{"compound": "cubic BaZrO3", "space_group": "Pm-3m", "method": "B3LYP", "clamped-ion dielectric permittivity ε(∞)": 4.21, "expt.": "electronic permittivity = 4"}
{"compound": "rock-salt calcium selenide", "space_group": "Fm3̄m", "method": "HSEsol", "clamped-ion dielectric permittivity ε(∞)": 5.07, "expt.": "electronic permittivity = 5.04 (rock-salt)"}
{"compound": "BaCuB₂O₅", "space_group": "C2", "method": "revPBE+D3", "clamped-ion dielectric permittivity ε(∞)": 4.01}
{"compound": "NaCl (sodium chloride)", "method": "r2SCAN+D3", "clamped-ion dielectric permittivity ε(∞)": 2.44, "expt.": "electronic permittivity = 2.25 (NaCl structure, square of refractive index)"}
{"compound": "Bi2O2Se", "space_group": "I4/mmm", "system": "on the r2SCAN structure", "method": "PBEsol", "remark": "on the structure from r²SCAN", "clamped-ion dielectric permittivity ε(∞)": 12.9, "expt.": "electronic permittivity = 13.3 (single crystal, in the basal plane, infrared reflectivity fit)"}
{"compound": "α-Al2O3", "space_group": "R-3c", "method": "PBE0", "clamped-ion dielectric permittivity ε(∞)": 3.03, "expt.": "electronic permittivity = 3.1 (single crystal, 300 K)"}
{"compound": "Ba3MgNb2O9", "space_group": "P-3m1", "system": "on the r2SCAN+D4 structure", "method": "r2SCAN", "clamped-ion dielectric permittivity ε(∞)": 4.49}
{"compound": "clinopyroxene calcium magnesium metasilicate", "method": "RPBE", "clamped-ion dielectric permittivity ε(∞)": 2.95}